DFT-PBEsol gives LuRuCdH6 [No. 160] an energy of formation of -0.3 eV/atom.
DFT-PBE gives CsSbF6 [No. 186] a volume of 38 Å³/atom. As measured, CsSbF6 (R-3) has a volume of 18.62 Å³/atom (diffraction).
PBEsol+U+V (U and V by linear response) gives Ba2NiTaO6 [No. 166] (element: Ni) a largest moment of an atom by PBEsol+U+V of 1.74 μB.
r2SCAN+D4 gives ThAsI [R-3m] a volume of 36 Å³/atom.